At the r²SCAN+rVV10 level, Nb2BS in P63/mmc shows a volume of 14 Å³ per atom. At the PBEsol level, Sc2Ti2NbC2N3 in R-3m shows a volume of 10 Å³ per atom. According to r²SCAN+rVV10, 1T-ZrS2 has a volume of 23 Å³ per atom. According to r²SCAN+rVV10, KPdH2 in Cmcm has a volume of 16 Å³ per atom. At the r2SCAN level, NaMgP in P4/nmm shows a volume of 21 Å³ per atom. According to r²SCAN+rVV10, PbInI5 in P4/n has a volume of 43 Å³ per atom. According to r2SCAN, Yb3AuHg2Cd3 in P-62m has a volume of 24 Å³ per atom. At the r²SCAN+rVV10 level, Ag2HgSI2 in Cmc21 shows a volume of 31 Å³ per atom. Measurements on it find a volume of 30.60 Å³/atom (diffraction).